GLLB-SC predicts that ordered SnS1.5Se0.5 in P3m1, #156 has a calculated minimum direct energy gap of 1.782 eV. BLYP gives wurtzite Si0.5Ge0.5 in P63mc, #186 (+2.4% uniaxial strain along [11-20]) (remark: doubtful: the gap is so narrow that the bands may be crossed or inverted) a calculated minimum direct energy gap of 0.046 eV. HSE06@PBE gives cubic GaP (+1.6% biaxial strain in the (001) plane) a calculated minimum direct energy gap of 2.164 eV. In experiments on unstrained GaP (F-43m), the smallest direct gap is 2.8 eV. HSE06@PBE predicts that In2Ga4P5As in Cm, #8 has a calculated minimum direct energy gap of 1.320 eV. HSE06@PBE predicts that ordered Ga0.5Al0.5P0.375As0.625 in Pm, #6 (+1.6% uniaxial strain along [010]) has a calculated minimum direct energy gap of 1.677 eV. PBE0@PBE gives alpha-PbO in P4/nmm, #129 (+2.25% biaxial strain in the (001) plane, other dimensions held) a calculated minimum direct energy gap of 3.872 eV. Measurements on unstrained PbO (P4/nmm) find a smallest direct gap of 2.84 eV (300 K, optical absorption). PBE+D3(BJ) gives 4H-CdI2 in P63mc, #186 a calculated minimum direct energy gap of 2.301 eV. In experiments on it, the smallest direct gap is 3.8 eV (at an unstated temperature, by optical reflectivity, on a single crystal). mBJ gives calcite-type InBO3 in R-3c, #167 (-1.5% biaxial strain in the (10-10) plane) a calculated minimum direct energy gap of 5.516 eV. HSE06 predicts that YScGa2N4 in Cm (at 3 GPa) has a calculated minimum direct energy gap of 2.465 eV. GLLB-SC predicts that ScGa2AlO6 in R3 has a calculated minimum direct energy gap of 6.892 eV. rev-vdW-DF2 gives 2H-CrSe2 a calculated minimum direct energy gap of 0.725 eV. In the lab, CrSe2 (1H (trigonal prismatic) monolayer, P63/mmc) shows a band gap of 0.75 eV (monolayer, film, nanostructure, scanning tunneling spectroscopy). PBE+D3 gives B2PN in P-4m2 (-2.4% biaxial strain in the (001) plane) a calculated minimum direct energy gap of 0.530 eV.